Heusler TiNi2Ga (Fm-3m) / HSE12s / atomic volume 12 Å3/atom [expt.: volume = 12.71 Å³/atom (diffraction)]
half-Heusler MgAuSn / r2SCAN+SOC / atomic volume 22 Å3/atom [expt.: volume = 21.95 Å³/atom (diffraction)]
ZrV4W (F-43m, #216) / OFR2 / atomic volume 15 Å3/atom
In3GaP2Sb2 (R3m, #160), +1.2% biaxial strain in the (0001) plane / rev-vdW-DF2 / atomic volume 30 Å3/atom